We ran HSE06 on HfVAl₂ (No. 123) and found that its density of states within about 0.2 eV of the Fermi energy is 0.516 states/eV per atom, its Fermi-surface average of vF is 4.016 10⁵ m/s, its G_VRH is 79.15 GPa, its Young's modulus (Voigt–Reuss–Hill average) is 197.4 GPa, its C11 is 260.7 GPa and its C12 is 53.40 GPa.

We ran GGA-PBEsol on NaTlSeS₂ (No. 9) (remark: doubtful) and found that its average ε∞ is 9.728 and its mean long-wavelength refractive index is 3.119.

We ran optB88-vdW on TiMoN (No. 129) and found that its cell volume per atom is 12.0 Å³ per atom.

Experimentally, In2O3 (R-3c) has a volume of 12.61 Å³/atom (diffraction). When In₂O₃ (No. 160) is calculated with PET-OMat-S (machine-learned potential), the cell volume per atom is 14.0 Å³ per atom.

Experiment gives unstrained TlSbF4 (P21/c) a volume of 18.04 Å³/atom (diffraction). When TlSbF₄ (No. 5) (biaxial ε∥ = +2%, (001) plane) is calculated with r²SCAN, the cell volume per atom is 19.9 Å³ per atom.

When Ti₃IrCo₂ (No. 123) is calculated with PET-OMat-S (machine-learned potential), the C44 is 69.73 GPa, the Hill-averaged Poisson ratio is 0.357, the longitudinal wave velocity of the polycrystalline aggregate is 5.125 km/s, the transverse wave speed cT in a polycrystalline solid is 2.415 km/s and the elastic-constant Debye temperature TD is 336.5 K.

We ran GGA-PBEsol on Sc₂BaSnO₆ (No. 146) and found that its lowest Γ-point phonon frequency excluding acoustic modes (imaginary reported as negative) is 102.3 cm^-1, its average ε∞ is 4.705, its mean long-wavelength refractive index is 2.169 and its optical anisotropy Δn (ne − no) is -0.077.

When Zr2TiSe3Te3 (P3m1) is calculated with rVV10, the density of states within about 0.2 eV of the Fermi energy is 0.328 states/eV per atom, the G_VRH is 20.10 GPa, the Young's modulus (Voigt–Reuss–Hill average) is 49.88 GPa, the C11 is 83.90 GPa, the C12 is 19.76 GPa and the C13 is 13.91 GPa.

We ran TM on Cd₂OTe (No. 122) and found that its calculated band gap is 0.00 eV.

We ran GLLB-SC on Sr₄SbTe₂Cl (No. 139) (biaxial ε∥ = -1.2%, (100) plane) and found that its calculated band gap is 2.55 eV.

When SrPdCl₆ (No. 166) is calculated with r²SCAN (remark: without LO-TO splitting), the highest Γ-point phonon frequency is 321 cm^-1.

When AgInSiTe4 (I-4) is calculated with GGA-PBEsol, the directionally averaged hole effective mass (harmonic mean) is 0.203 m_e, the G_VRH is 17.78 GPa, the Young's modulus (Voigt–Reuss–Hill average) is 45.10 GPa, the C11 is 49.27 GPa and the C12 is 27.43 GPa.